Calculated properties

Crystal & Space group & Case & experimental value & Method & Remark & Result \\
\hline
AlLaP₂O₆ & R3̄m, rhombohedral & under an applied pressure of 10 GPa & - & hybrid DFT (HSE06) & - & computed smallest direct gap 4.411 eV \\
Ta-Cu-Al compound TaCu₅Al₄ & P4/mmm, tetragonal & cell parameters taken from TaCo₅Al₄ & - & DFT (r2SCAN) & - & density of states within about 0.2 eV of the Fermi level 0.228 states/eV per atom \\
ordered Al₀.₇₅Ga₀.₂₅N & P3m1, trigonal & - & - & MACE-MPA-0 (machine-learned potential) & - & volume 10.9 Å³/atom \\
Lu2S3 & Pnma & on the lattice of Sb2S3 & unstrained Lu2S3 (R-3c): band gap 3.44 eV (295 K, optical absorption edge) & rev-vdW-DF2 & - & computed band gap 1.55 eV \\
Nb-Ag compound NbAg₄ & I4/m, tetragonal & - & - & PET-OMat-S (machine-learned potential) & - & lowest optical phonon at the zone centre (negative if imaginary) 102.6 cm⁻¹ \\
Fe2Co4Si3Ge & Pmm2 & - & - & DFT (PBEsol) & - & magnetic moment 0.44 μB/atom \\
Nb3B4 & Immm & +3% shear strain between [010] and [100] & - & vdW-DF-cx & - & density of states within about 0.2 eV of the Fermi level 0.296 states/eV per atom \\
PtPd₂La₃Li₃Si₃ & Imm2, orthorhombic & cell parameters taken from Li₃Sc₃Pd₂PtSi₃ & - & AM05 & doubtful & hole mass (harmonic mean over directions) 0.478 m_e \\
Ca-Cr-In compound CaCr₂In₄ & I4/mmm, tetragonal & - & - & DFT (r2SCAN) & not the ground state & density 6.369 g/cm³; mean distance to the nearest neighbour 2.956 Å; lattice constant a 7.319 Å; lattice constant c 5.872 Å; mean distance from the Cr site to its 10 nearest neighbours 3.003 Å \\
double perovskite TaAlSr₂O₆ & - & +1.5% biaxial (110) strain at constant perpendicular cell length & - & DFT (PBEsol) & - & computed band gap 3.48 eV \\
zinc tungsten selenide (ZnWSe₄) & Cc, monoclinic & - & - & PET-OMAD-S (machine-learned potential) & - & volume 22.3 Å³/atom \\
calcium aluminum sulfide (Ca₂Al₂S₅) & P3̄m1, trigonal & - & - & r2SCAN+D3(BJ) & - & computed smallest direct gap 2.252 eV \\